Simulation summary

At the MACE-MPA-0 (machine-learned potential) level, trigonal tantalum niobium vanadium nitride (Ta₃Nb₃V₂N₈) (space group P3m1) shows a Voigt–Reuss–Hill shear modulus of 123.1 GPa, a modulus of elasticity (Hill average) of 327.6 GPa, an elastic stiffness constant C11 of 554.1 GPa, an elastic stiffness constant C12 of 219.3 GPa, an elastic stiffness constant C13 of 174.4 GPa and an elastic stiffness constant C33 of 652.7 GPa.

According to LDA, trigonal Pd₃TeSe₅ (space group P3m1) has a mean density of states in a window of roughly ±0.2 eV centred on E_F of 0.421 states/eV per atom.

At the PBE+rVV10L+U level, orthorhombic tungsten molybdenum oxide (WMoO₆) (space group Pmm2) (ε = +1.5% along [001], all other strain components zero) (remark: doubtful) shows an orientationally averaged effective hole mass (harmonic average) of 1.681 m₀.

According to GGA-PBEsol, hexagonal tungsten silicide (WSi) (space group P6̄m2) has a basal-plane ρλ of 20.94 10⁻¹⁶ Ω m² and a product of resistivity and electron mean free path along the c direction of 13.87 10⁻¹⁶ Ω m².

At the WC level, cubic indium aluminum phosphide (In₃AlP₄) (space group P4̄3m) shows an atomic volume of 24 A^3/atom.

At the GGA-PBE level, V2NbCN2 (space group Pm) shows an atomic volume of 10 A^3/atom.

According to Tersoff (force field), SiO2 (space group P6222) (-2.4% biaxial strain in the (0001) plane) has an atomic volume of 14 A^3/atom. When unstrained SiO2 (P6222) is measured, the volume is 13.23 Å³/atom (diffraction).

According to HSE06@PBE, rhombohedral indium gallium aluminum oxide (InGa₂AlO₆) (space group R3) has a calculated direct gap E_g,dir of 4.434 eV.

According to PBE+D3(BJ), trigonal Mo₂Re₂S₇Se (space group P3m1) (+3% equibiaxial strain in (0001)) has a mean density of states in a window of roughly ±0.4 eV centred on E_F of 0.464 states/eV per atom, a strain energy per atom of 15.85 meV per atom and an average in-plane normal stress (+ tensile, − compressive) of 5.027 GPa.

According to r²SCAN, monoclinic Pt₄SiGe₃ (space group Pm) has an atomic volume of 16 A^3/atom.

According to PET-OMat-S (machine-learned potential), monoclinic Ga₄Al₂P₃As₃ (space group Cm) (remark: without LO-TO splitting) has a maximum zone-center phonon frequency (no LO-TO splitting) of 412 cm-1.

At the MACE-MPA-0 (machine-learned potential) level, orthorhombic tin silicide (Sn₉Si₇) (space group Cmm2) (+0.8% equibiaxial strain in (001)) shows a strain energy per atom of 0.742 meV per atom and an average in-plane normal stress (+ tensile, − compressive) of 0.524 GPa.

According to PET-OMat-S (machine-learned potential), trigonal Li₂CaSiO₄ (space group P3₁21) (uniaxial [0001] strain of +1.2%) has a strain energy per atom of 0.841 meV per atom and a σ_uniaxial (tensile > 0) of 2.054 GPa.

At the LDA level, orthorhombic tin magnesium oxide (Sn₂MgO₃) (space group Cmme) shows a calculated band-gap energy of 0.0 eV.

At the LDA level, monoclinic In₅Ga₃Te₃Se₅ (space group Cm) (uniaxial [010] strain of -3%) shows an orientationally averaged effective hole mass (harmonic average) of 0.105 m₀, a strain energy per atom of 5.441 meV per atom and a σ_uniaxial (tensile > 0) of -2.083 GPa.

According to WC, hexagonal ThAu₂ intermetallic (space group P6/mmm) (at 4.5 GPa) has a mean density of states in a window of roughly ±0.2 eV centred on E_F of 0.600 states/eV per atom and a Fermi-surface average of v_F of 4.951 10⁵ m/s.

According to MACE-MPA-0 (machine-learned potential), monoclinic indium gallium aluminum phosphide (InGaAlP₃) (space group Cm) has an atomic volume of 23 A^3/atom.

At the LDA (VWN) level, tetragonal barium yttrium manganese oxide (BaYMn₂O₅) (space group P4/mmm) (uniaxial [001] strain of +2.4%) (remark: not the ground state) shows a mean density of states in a window of roughly ±0.2 eV centred on E_F of 0.347 states/eV per atom, a spin polarization near E_F of 3.78 % and a maximum atom-resolved spin moment of 3.291 Bohr magnetons. Measurements on unstrained BaYMn2O5 (P4/nmm) find an ordered moment of 2.91 μB (for Mn, powder neutron diffraction).

At the LDA level, tetragonal As₂OSe₂ (space group P4/nmm) (remark: without LO-TO splitting) shows a maximum zone-center phonon frequency (no LO-TO splitting) of 439 cm-1.

According to GGA-PBE, anatase TiO₂ (space group I4₁/amd) has a ρ of 3.773 g/cc, an average nearest-neighbor distance of 1.949 Å, a unit-cell parameter a of 3.806 Å, a unit cell dimension c of 9.704 Å and a minimum pair distance r_min around Ti sites of 1.949 Å. As measured, it has a density of 3.9 g/cm³ (anatase, specific gravity) and a = 3.782, c = 9.502 Å (anatase, single crystal, diffraction).

According to WC, rhombohedral MgSiAs₂ (space group R3̄m) (+1% equibiaxial strain in (0001)) has a mean density of states in a window of roughly ±0.2 eV centred on E_F of 0.432 states/eV per atom and a Fermi-surface average of v_F of 6.196 10⁵ m/s.

At the GGA-PBEsol level, cubic vanadium oxide (VO₂) (space group Fm3̄m) shows an atomic volume of 9 A^3/atom. As measured, VO2 (P21/c) has a volume of 9.79 Å³/atom (diffraction).

According to GFN1-xTB (tight binding), monoclinic Ge₃Si₅ (space group Cm) (ε = +1.5% along [100], all other strain components zero) has a lowest zone-center optical phonon frequency (negative if imaginary) of 71.37 cm-1.

According to GGA-PBEsol, inverse perovskite Ba₃PbO has an atomic volume of 32 A^3/atom. In experiments on Ba3PbO (Pm-3m), the volume is 32.54 Å³/atom (diffraction).

At the LDA level, Cr2SiO4 (space group Fddd) (-3% uniaxial strain along [001]) shows a net spin moment of 0.0 Bohr magnetons per atom.

According to GFN1-xTB (tight binding), GeSi7C8 (space group P3m1) (+1.5% uniaxial strain along [0001]) has a m_e* of 0.60 m₀.

At the GGA-PBE level, orthorhombic Ga₂SiO₅ (space group Pnnm) (+0.5% equibiaxial strain in (010)) shows a m_e* of 0.35 m₀.

At the GGA-PBEsol level, hexagonal Ru₃Co intermetallic (space group P6̄m2) shows a direction-averaged ρλ of 5.232 10⁻¹⁶ Ω m².

According to LDA, rock salt HfC (space group Fm3̄m) has a DOS at E_F of 0.150 states/eV per atom and a Fermi-surface average of v_F of 5.867 10⁵ m/s.

According to LDA, rhombohedral indium aluminum oxide (InAlO₃) (space group R32) has a m_e* of 0.25 m₀.

At the Stillinger-Weber (force field) level, tetragonal cadmium mercury telluride (Cd₂HgTe₃) (space group I4̄m2) (-2.4% biaxial (001) strain at constant perpendicular cell length) shows a lowest zone-center optical phonon frequency (negative if imaginary) of 51.93 cm-1.

At the HSE06@PBE level, Ba2LaTaO6 (space group Fm-3m) shows a calculated band-gap energy of 5.2 eV.